Computed values

We ran HSE06 on InAl3Sb2P2 (space group P3m1) and found that its computed smallest direct gap is 0.821 eV, its hole conductivity effective mass (directional harmonic mean) is 0.254 m0, its G_H is 35.50 GPa, its aggregate Young's modulus Y (VRH) is 90.09 GPa, its C11 is 115.9 GPa and its C12 is 42.98 GPa.

Experiment gives BN (hexagonal (h-BN), P63/mmc) a smallest direct gap of 6.4 eV (film, 300 K, photocurrent spectroscopy). When r-BN (space group R3m) (+2% uniaxial strain along [11-20], other dimensions held) is calculated with DD-RSH-CAM, the computed smallest direct gap is 7.202 eV.